First-principles data

Hf2Sn3S10 (space group P-3m1)
functional: r2SCAN+D3(BJ)
formation energy: -1.11 eV per atom

InGa5P2Sb4 (space group P3m1), -0.75% biaxial strain in the (0001) plane
functional: r2SCAN
volume: 26.6 Å³ per atom

FeCo2Ni2 (space group R3m), +1.5% biaxial strain in the (0001) plane
functional: PBEsol
volume: 10.8 Å³ per atom

In6O (space group R-3m)
functional: PBEsol
volume: 30.4 Å³ per atom

C26H26S2 (space group P-1), at 2 GPa
functional: r2SCAN+D3(BJ)
volume: 8.0 Å³ per atom
observed: C26H26S2 (P-1) at ambient pressure: volume 9.44 Å³/atom (120 K, diffraction)

NaLiAgF6 (space group P-31c)
functional: r2SCAN
density: 3.699 g/cm³
mean distance to the nearest neighbour: 2.019 Å
lattice constant a: 5.176 Å
lattice constant c: 9.744 Å
mean distance from the Ag site to its 6 nearest neighbours: 1.984 Å

PdAg3Au3In5 (space group P3m1)
functional: SG4
volume: 21.1 Å³ per atom

YAu (space group Cmcm)
functional: r2SCAN+SOC
formation energy: -1.02 eV per atom

Ni3Ag2CuSn2 (space group Pm)
functional: PBEsol
calculated band gap: 0.00 eV

Li2ZnGeS2Se2 (space group Fmm2)
functional: PBEsol
remark: doubtful
hole mass (harmonic mean over directions): 0.844 m_e

Ca2MgPt4Al3 (space group P-4m2)
functional: MACE-MPA-0 (machine-learned potential)
remark: without LO-TO splitting
highest zone-center phonon frequency: 321 cm⁻¹

Co2Pt7 (space group P-31m)
functional: PBEsol
transverse speed of sound in a polycrystal: 2.311 km/s
elastic Debye temperature: 318.4 K